At the r2SCAN level, hexagonal Lu₂YB₆ (P6/mmm, no. 191) shows a V/N of 11.4 Å³ per atom. At the r2SCAN+rVV10 level, KNaCaCl4 (Imma) shows a density of 1.92 g/cm^3, a formation energy with respect to competing phases of 72 meV per atom and a cohesive energy of 3.78 eV per atom. At the DD-r2SCANH level, orthorhombic B₃O₄F (Fdd2, no. 43) shows a computed bandgap of 11.45 eV. At the r2SCAN level, tetragonal Be₂SiON₂ (I-4m2, no. 119) shows a V/N of 7.8 Å³ per atom. According to r2SCAN, NaGaMo2O8 (P-3m1) has a density of 3.97 g/cm^3 and a cohesive energy of 5.28 eV per atom. At the r2SCAN+rVV10 level, rhombohedral Rb₂HgNiCl₆ (R-3m, no. 166) shows a ΔHf of -1.52 eV per atom. At the r2SCAN level, orthorhombic Ba₃Sn₅ (Cmcm, no. 63) shows a ΔHf of -0.72 eV per atom. At the r2SCAN level, ThOsAl2Si (I4mm) shows a K0 of 119 GPa. According to DD-r2SCANH with spin-orbit coupling, monoclinic Rb₂SrHfO₄ (P2/c, no. 13) has a computed bandgap of 6.49 eV. At the r2SCAN level, tetragonal Ca₂TiF₆ (I4/mmm, no. 139) shows a V/N of 12.7 Å³ per atom. According to r2SCAN, Tl3As (Pm-3m) has a magnetic moment of 0.00 Bohr magnetons per atom. According to r2SCAN, tetragonal KRh₂P₂ (I4/mmm, no. 139) has a V/N of 19.9 Å³ per atom. Experiment gives it a volume of 19.59 Å³/atom (diffraction). At the r2SCAN+U+rVV10 level, triclinic TlMnO₂ (P-1, no. 2) shows a ΔHf of -1.51 eV per atom. At the HSE06 level, tetragonal ordered Cs₀.₅Rb₀.₅Cl (P4/mmm, no. 123) shows a computed bandgap of 6.63 eV. According to HSE06, Cs3AgTe (P63/mmc) has a computed lowest direct bandgap of 2.06 eV. According to HSE06, β-RbSiH₃ has a computed bandgap of 2.81 eV.